Calculated properties

Q: What does TASK give for HgCdC4N4S4 [I-4, #82] (-3% [100] uniaxial strain)?
A: The computed smallest direct gap is 3.368 eV.
In the lab, unstrained HgCdC4N4S4 (I-4) shows a band gap of 3.27 eV.

Task: estimate the DFT (PBEsol) result for MgCdSi2Sb2As2 [C2, #5].
Answer: transverse speed of sound in a polycrystal 2.309 km/s and elastic Debye temperature 257.8 K

Task: estimate the r2SCAN meta-GGA result for CaAl3 [Fm-3m, #225].
Answer: density 2.505 g/cm³, mean distance to the nearest neighbour 2.964 Å, lattice constant a 6.846 Å and mean distance from the Al site to its 8 nearest neighbours 2.964 Å

Task: estimate the DFT (PBEsol) result for CsRbNa2BrCl3 [Cm, #8].
Answer: shear modulus (Hill average) 8.60 GPa, Young's modulus (Hill average) 22.09 GPa, Poisson's ratio (Hill average) 0.284, longitudinal speed of sound in a polycrystal 3.094 km/s and transverse speed of sound in a polycrystal 1.699 km/s

Q: What does HISS give for β-Mg2P2O7 [C2/m, #12]?
A: The computed smallest direct gap is 9.030 eV.

Task: estimate the r2SCAN meta-GGA result for Sc2NiIn [P4/mmm, #123] (remark: without LO-TO splitting).
Answer: highest zone-center phonon 253 cm-1

Q: What does DFT-LDA give for SnGe5 [P3m1, #156]?
A: The density of states within about 0.2 eV of the Fermi level is 0.060 states/eV per atom.

Task: estimate the B1WC result for GaAl3As3Sb [P3m1, #156] (+1.2% (0001) biaxial strain).
Answer: computed smallest direct gap 0.912 eV, energy relative to the unstrained cell 3.142 meV/atom and mean in-plane stress, positive in tension 1.809 GPa

Task: estimate the DFT (PBEsol) result for InGa4As4Sb [R3m].
Answer: computed band gap 0.00 eV

Task: estimate the DFT (PBEsol) result for Au2Ni3 [I4/mmm, #139] (P = 3 GPa).
Answer: lowest optical phonon at the zone centre (negative if imaginary) 95.48 cm⁻¹

Task: estimate the r2SCAN meta-GGA result for LaAgZn2Al [Imm2, #44].
Answer: formation energy -0.36 eV/atom

Q: What does HSE06+D3(BJ) give for Sn2GeSSe5 [P3m1, #156]?
A: The electron effective mass is 0.39 m_e.